With DFT-r2SCAN, we obtain for cadmium orthosilicate in C2/m, #12 a mean atomic volume of 10.8 Å³/atom.
Measurements on ZnAl2O4 (Fd-3m) find a volume of 9.46 Å³/atom (diffraction). With r2SCAN+D3(BJ)-ATM, we obtain for zinc aluminate in Cmcm, #63 a mean atomic volume of 8.6 Å³/atom.
With MACE-MPA-0 (machine-learned potential), we obtain for NiLaSi in I41md, #109 a mean atomic volume of 20.5 Å³/atom.
Calculations on Hf3MgN in Pm-3m, #221 with LAK yield a mean atomic volume of 18.0 Å³/atom.
Calculations on CuRuMoW in Pmm2, #25 with DFT (LDA) yield a mean atomic volume of 13.7 Å³/atom.
With r2SCAN+SOC, we obtain for Hf4CoP in I422 a mean atomic volume of 17.6 Å³/atom.
With HSE12s, we obtain for Cs4H4TeSSe2 in Cm a mean atomic volume of 35.8 Å³/atom.
Calculations on Sn2STe in Pmn21, #31 with r2SCAN+rVV10 yield a mean atomic volume of 28.5 Å³/atom.
With PET-OMat-S+D3(BJ) (machine-learned potential), we obtain for RbTaSI4 in C2 a mean atomic volume of 36.4 Å³/atom.
With WC, we obtain for Ga2AsSb in P3m1, #156 a mean atomic volume of 25.8 Å³/atom.
In experiments on unstrained ZrN (Fm-3m), the volume is 11.99 Å³/atom (diffraction). Calculations on rock-salt ZrN in Fm-3m (-1.6% biaxial strain in the (110) plane) with PET-MAD-S 1.6 (machine-learned potential) yield a mean atomic volume of 11.9 Å³/atom.
Measurements on SiO2 (P3221) find a volume of 12.56 Å³/atom (298 K, diffraction). With DFT-HSE06, we obtain for silicon dioxide in P6322, #182 a mean atomic volume of 15.9 Å³/atom.
With DFT-HSE06, we obtain for Zn5S2Se2Te in R3m, #160 (+3% (10-10) biaxial strain) a mean atomic volume of 23.8 Å³/atom.
With SCAN+rVV10, we obtain for GaPS2TeSe in P1, #1 a mean atomic volume of 25.9 Å³/atom.
With vdW-DF2, we obtain for cubic AlPt3 a mean atomic volume of 16.6 Å³/atom.
With DFT-r2SCAN, we obtain for Pt2Zr in Immm, #71 a mean atomic volume of 17.5 Å³/atom.